Simulation summary

Within PBE, a neutral Co-site vacancy (V_{Co}) in B2 cobalt aluminide (Pm-3m) (32-atom cell, Al-rich) (remark: doubtful: it includes the strain energy of another functional's geometry) is found to have a defect formation energy of 0.08 eV.
Within HSEsol, Y3BiO4SeS (Amm2) is found to have a computed band gap of 2.88 eV.
Experimentally, LiF (Fm-3m) has an optical gap of 12.61 eV (at an unstated temperature). Within AM05, lithium fluoride (LiF) (Fm-3m) is found to have a computed band gap of 9.32 eV.
Within WC, neutral H in an interstitial position (H_{i}) in β-AuTi3 (Pm-3n) (32-atom cell, Au-rich) (remark: doubtful: it includes the strain energy of another functional's geometry) is found to have a defect formation energy of -0.91 eV.
A neutral native Cs interstitial (Cs_{i}) in PbCs2O3 (Cmcm) (36-atom cell, from the pure elements) was studied in PBE+D3(BJ) (remark: doubtful: it includes the strain energy of another functional's geometry), where its defect formation energy equals 1.83 eV.
a Zn2SrSb2(10-11) slab (P-3m1) (10.4 Å film) was studied in r2SCAN+D4 (remark: doubtful: it includes the strain energy of another functional's geometry), where its surface energy equals 0.71 J/m².
A neutral I-on-S antisite defect (I_{S}) (site 3 of 4) in Sb4S4BrI3 (Pm) (24-atom cell, from the pure elements) was studied in LDA (remark: doubtful: it includes the strain energy of another functional's geometry), where its defect formation energy equals 0.84 eV.
Substitutional Si on the Ga site (Si_{Ga}) (6-fold site) in alpha-Ga4GeO8 (C2/m) (1 in 8) was studied in PBEsol (remark: doubtful: it includes the strain energy of another functional's geometry), where its substitution energy equals -0.52 eV.
Substitutional Fe on the Al site (Fe_{Al}) in ordered Al0.25In0.75N (P-43m) (1 in 4) was studied in PBEsol, where its net spin moment of the cell equals 4.926 μB and its largest spin moment on one atom equals 3.325 μB.
A neutral C-on-N antisite in Hf2TiCN2 (I4/mmm) (30-atom cell, from the pure elements) was studied in PBE, where its defect formation energy equals 1.44 eV.
Experimentally, ZrO2 (monoclinic, P21/c) has a mean surface energy of 2.9 J/m² (surface enthalpy, hydrated surface, averaged over facets, calorimetry on nanoparticles). Within PBE, a monoclinic zirconia(001) slab (P2_1/c) (7.8 Å film) (remark: doubtful: it includes the strain energy of another functional's geometry) is found to have a surface energy of 1.13 J/m².
Within PBE, CoMnSeTe (P3m1) is found to have an energy of formation of -0.12 eV per atom.
In experiments on AgNbO3 (Pbcm), the volume is 12.15 Å³/atom (292 K, diffraction). T-phase silver niobate was studied in MACE-MPA-0 (machine-learned potential), where its volume equals 12.7 Å³ per atom.
The (11-20) surface of VWCN (R3m) (4.6 Å film) was studied in PBE, where its mean distance to the nearest neighbour equals 1.998 Å, its distance between the film's outermost nuclei equals 3.255 Å and its shortest distance between two atoms equals 1.932 Å.
Experimentally, bulk ZnTe (F-43m) has a band gap of 2.28 eV (298 K). The (10-10) surface of ZnTe (P6422) (13.5 Å film) was studied in HSE06@PBE, where its computed smallest direct gap equals 1.467 eV.
In the lab, GaSe (phase not stated) shows an electron affinity of 3.35 eV. A freestanding sheet of gamma-gallium selenide (R3m) (2 layers) was studied in PBEsol+D3(BJ), where its electron affinity equals 3.86 eV.
As measured, Cr3Te4 (C2/m) has an ordered moment of 2.68 μB (monoclinic, single crystal, for Cr, 3 K, field-dependent magnetization M(H)). Within r2SCAN, Cr3Te4 (C2/m) is found to have a density of states within about 0.2 eV of the Fermi level of 0.285 states/eV per atom, a spin polarisation near the Fermi level of 97.64 % and a largest spin moment on one atom of 3.543 μB.
Substitutional Bi on the Te site (Bi_{Te}) (6-fold site) in indium(III) telluride (In2Te3) (R-3m) (1 in 21) was studied in PBE+D3(BJ), where its substitution energy equals 0.77 eV.
Within PBE, a neutral Cd-site vacancy (V_{Cd}) in HgCdSSe (P3m1) (36-atom cell) (remark: doubtful) is found to have a net spin moment of the cell of 0.492 μB and a largest spin moment on one atom of 0.069 μB.
Within PBEsol, substitutional S on the N site (S_{N}) (next to 3 Ge) in ordered Ge1.5Si1.5N4 (P-6) (1 in 16) is found to have a lattice constant a of 8.013 Å, a lattice constant c of 3.037 Å, a mean distance from the doped site to its 3 nearest neighbours of 2.259 Å and a change in volume per atom of 4.889 %.
A (100) film of NbMnGe4 (about 8 Å thick ({001} on the underlying tetragonal axes), with Sn for the outermost Ge) was studied in PBE, where its net moment equals 0.34 μB per atom.
ordered Sn0.5Ge0.5 (P6_3mc) was studied in PBE+D3, where its energy of formation equals 0.06 eV per atom.
Within PBE, Co2LiO4 (P2/m) (remark: doubtful) is found to have a density of states within about 0.4 eV of the Fermi level of 0.514 states/eV per atom and a spin polarisation near the Fermi level of -64.51 %.
Within PBE, a neutral O-site vacancy (V_{O}) in B4 magnesium oxide (under +2.25% of biaxial strain in the (0001) plane, 36-atom cell) is found to have a mean outward shift of the defect site's first shell of neighbours of 0.015 Å and a largest shift of a host atom of 0.099 Å.
A freestanding sheet of silicon phosphide (SiP) was studied in PBEsol (remark: doubtful: it includes the strain energy of another functional's geometry), where its energy of formation equals -0.13 eV per atom.
Within PBE, substitutional Si on the As site (Si_{As}) in silver thioarsenite (Ag3AsS3) (R3c) (1 in 4) is found to have a net spin moment of the cell of 0.903 μB and a largest spin moment on one atom of 0.266 μB.
Within rSCAN, a freestanding sheet of gallium telluride (GaTe) (R3m) (2 layers) is found to have a mean electron mass of 0.27 electron masses.
Within PW91, the (100) facet of dinickel silicide (Ni2Si) (Pnma) (9.8 Å film) is found to have a density of states within about 0.2 eV of the Fermi level of 0.479 states/eV per atom.
a fcc cobalt(001) slab (12.2 Å film) was studied in PBEsol, where its density of states within about 0.2 eV of the Fermi level equals 1.147 states/eV per atom, its spin polarisation near the Fermi level equals -73.85 % and its largest spin moment on one atom equals 1.839 μB.
a PbSiGe2(11-20) slab (R3m) (8.3 Å film) was studied in PBEsol, where its surface energy equals 0.71 J/m².
Within MACE-MPA-0 (machine-learned potential), ZnAlInO4 (R3m) is found to have a volume of 11.6 Å³ per atom.
Substitutional P on the Se site (P_{Se}) in WSSe (P-3m1) (1 in 8) was studied in MS2 (remark: doubtful: it includes the strain energy of another functional's geometry), where its substitution energy equals 1.38 eV.